DFT results

Formula; Symmetry; Method; Result; lab value
orthorhombic BaSeS; Cmcm; r2SCAN and r2SCAN+rVV10; "electronic permittivity 5.32; ionic permittivity 6.22; refractive index 2.31; birefringence 0.385; reflectance below the gap 0.156; electronic polarisability 12.8 Å³ per formula unit"; -
monoclinic Cr₃O₈; C2/m; HSE06; "electronic permittivity 5.58; refractive index 2.36; birefringence 0.590; reflectance below the gap 0.164; electronic polarisability 19.7 Å³ per formula unit"; -
monoclinic GaAlTe₃; Cc; r2SCAN and r2SCAN+rVV10; "electronic permittivity 8.62; ionic permittivity 3.03; refractive index 2.94; birefringence 0.130; reflectance below the gap 0.242; electronic polarisability 26.9 Å³ per formula unit"; -
monoclinic YAs₃O₉; Cc; HSE06; "electronic permittivity 2.66; refractive index 1.63; birefringence 0.031; reflectance below the gap 0.057; electronic polarisability 18.0 Å³ per formula unit"; -
Be5Te3Se2; I-4m2; r²SCAN; "electronic permittivity 6.42; ionic permittivity 1.70; refractive index 2.53; birefringence 0.006; reflectance below the gap 0.188; electronic polarisability 31.3 Å³ per formula unit"; -
Cs3(BH4)(B12H12); P23; HSE06; "electronic permittivity 2.35; refractive index 1.53; birefringence 0.000; reflectance below the gap 0.044; electronic polarisability 35.1 Å³ per formula unit"; -
rock-salt nickel oxide; -; PBEsol+U; "electronic permittivity 5.80; ionic permittivity 6.95; refractive index 2.41; birefringence 0.000; reflectance below the gap 0.171; electronic polarisability 2.68 Å³ per formula unit"; electronic permittivity = 5.7 (experimental column of Table I), refractive index = 2.33 (298 K, in the visible), size of the birefringence = 0.003 (at 590 nm, thin layer, single antiferromagnetic domain below Néel temperature, optic axis [111], approximate)
orthorhombic perovskite praseodymium indate; -; r²SCAN; "electronic permittivity 4.43; ionic permittivity 15.8; refractive index 2.11; birefringence 0.051; reflectance below the gap 0.127; electronic polarisability 8.84 Å³ per formula unit"; -
rhombohedral Ca₂La₃Sb₃O₁₄; R3̄m; HSE06; "electronic permittivity 3.74; refractive index 1.93; birefringence 0.025; reflectance below the gap 0.101; electronic polarisability 34.8 Å³ per formula unit"; -
orthorhombic strontium orthosilicate (Sr₂SiO₄); Fddd; HSE06; "electronic permittivity 2.81; refractive index 1.68; birefringence 0.005; reflectance below the gap 0.064; electronic polarisability 9.49 Å³ per formula unit"; Sr2SiO4 (phase not stated): refractive index = 1.766 (at 486.1 nm, greatest principal value)
Ba2TeSe2; I4/mmm; r2SCAN and r2SCAN+rVV10; "electronic permittivity 6.67; ionic permittivity 10.4; refractive index 2.58; birefringence 0.754; reflectance below the gap 0.195; electronic polarisability 26.6 Å³ per formula unit"; -
monoclinic YVO₃; C2/c; r2SCAN+U and HSE06; "electronic permittivity 4.69; ionic permittivity 12.9; refractive index 2.17; birefringence 0.062; reflectance below the gap 0.136; electronic polarisability 7.53 Å³ per formula unit"; -
tetragonal Sr₂CaAsN; P4/mmm; r2SCAN and r2SCAN+rVV10; "electronic permittivity 8.04; ionic permittivity 48.1; refractive index 2.83; birefringence 0.191; reflectance below the gap 0.229; electronic polarisability 20.4 Å³ per formula unit"; -
tetragonal Cd₂SnSiAs₄; I4̄; r2SCAN and r2SCAN+rVV10; "electronic permittivity 12.6; ionic permittivity 2.64; refractive index 3.55; birefringence 0.045; reflectance below the gap 0.314; electronic polarisability 39.1 Å³ per formula unit"; -
monoclinic CaYBiSe₄; P2/m; r2SCAN and r2SCAN+rVV10; "electronic permittivity 7.33; ionic permittivity 12.7; refractive index 2.71; birefringence 0.470; reflectance below the gap 0.212; electronic polarisability 32.1 Å³ per formula unit"; -
orthorhombic Na₃AgS₂; Ibam; r²SCAN; "electronic permittivity 3.80; ionic permittivity 2.61; refractive index 1.95; birefringence 0.025; reflectance below the gap 0.104; electronic polarisability 15.9 Å³ per formula unit"; -
Na6ZnS4; P63mc; r²SCAN; "electronic permittivity 3.61; ionic permittivity 4.36; refractive index 1.90; birefringence 0.015; reflectance below the gap 0.096; electronic polarisability 26.1 Å³ per formula unit"; -
orthorhombic mercuric chromate (HgCrO₄); Cmcm; HSE06; "electronic permittivity 4.20; refractive index 2.05; birefringence 0.174; reflectance below the gap 0.118; electronic polarisability 11.1 Å³ per formula unit"; -
Hf2TeS6; C2/m; r2SCAN and r2SCAN+rVV10; "electronic permittivity 8.94; ionic permittivity 51.8; refractive index 2.99; birefringence 1.187; reflectance below the gap 0.249; electronic polarisability 36.9 Å³ per formula unit"; -
CaMg6VO8; P4/mmm; r2SCAN+U and HSE06; "electronic permittivity 3.35; ionic permittivity 8.72; refractive index 1.83; birefringence 0.049; reflectance below the gap 0.086; electronic polarisability 16.9 Å³ per formula unit"; -
C10H6CaN4O4; I41/amd; r2SCAN and r2SCAN+rVV10; "electronic permittivity 2.70; ionic permittivity 1.79; refractive index 1.64; birefringence 0.173; reflectance below the gap 0.059; electronic polarisability 23.2 Å³ per formula unit"; -
Ca2LaNbO6; R3; HSE06; "electronic permittivity 3.89; refractive index 1.97; birefringence 0.051; reflectance below the gap 0.107; electronic polarisability 16.8 Å³ per formula unit"; -
Zn2GeO4; P4122; r²SCAN; "electronic permittivity 3.93; ionic permittivity 7.11; refractive index 1.98; birefringence 0.002; reflectance below the gap 0.109; electronic polarisability 8.58 Å³ per formula unit"; Zn2GeO4 (R-3): refractive index = 1.802 (at 589 nm, greatest principal value)
triclinic ZnSc₂VO₆; P1; r2SCAN+U and HSE06; "electronic permittivity 4.54; ionic permittivity 17.2; refractive index 2.13; birefringence 0.105; reflectance below the gap 0.130; electronic polarisability 14.1 Å³ per formula unit"; -